- GaAlN2 [P3m1]: GGA-PBEsol calculated energy band gap 2.68 eV
- CaPbF4 [R-3m]: GGA-PBE minimum optical phonon frequency ω$_{min}$ at the Γ point (imaginary modes negative) 80.27 cm^-1
- CuZnAlSb$_2$ [Pmmm, No. 47]: LDA mean atomic volume 20.3 Å³ per atom
- Cd$_3$SiS [P3m1, No. 156]: MACE-MPA-0 (machine-learned potential) (remark: doubtful: it relaxed to a cell whose proportions differ from the given one's by over 8%) minimum optical phonon frequency ω$_{min}$ at the Γ point (imaginary modes negative) 35.48 cm^-1
- InGaAl2P4 [Cm], -4.5% (001) biaxial strain, out-of-plane dimension fixed: GGA-PBEsol calculated smallest direct gap 1.478 eV
- La$_2$AuZn [P4/mmm, No. 123]: BLYP near-Fermi-level density of states (DOS, window half-width ≈ 0.2 eV) 0.966 states/eV per atom, avg. Fermi velocity v$_F$ 3.282 10⁵ m/s
- Si$_3$GeSn$_2$ [Imm2, No. 44], +1% biaxial strain in the (001) plane: PET-OMAD-S (machine-learned potential) elastic strain energy 1.406 meV/atom, average in-plane stress (tensile positive) 0.893 GPa
- Mg$_2$GeSiO$_6$ [R3, No. 146], R3 order with 12% unlike pairs: GGA-PBEsol (remark: doubtful: it includes the strain energy of another functional's geometry) ΔH$_f$ -2.40 eV atom⁻¹
- Ca$_3$CdCrO$_6$ [R$\bar{3}$c, No. 167]: PBE+U mean atomic volume 12.7 Å³ per atom
- Fe$_4$Nb$_4$Si$_7$ [I4/mmm, No. 139]: GGA-PBE net spin moment 0.06 Bohr magnetons per atom
- MgAl$_2$O$_4$ [Imma, No. 74]: LDA mean atomic volume 9.1 Å³ per atom [measured: MgAl2O4 (Fd-3m): volume = 9.45 Å³/atom (diffraction)]
- LiAgB$_2$Si$_2$ [P$\bar{3}$m1, No. 164]: PET-OMAD-S (machine-learned potential) mean atomic volume 13.2 Å³ per atom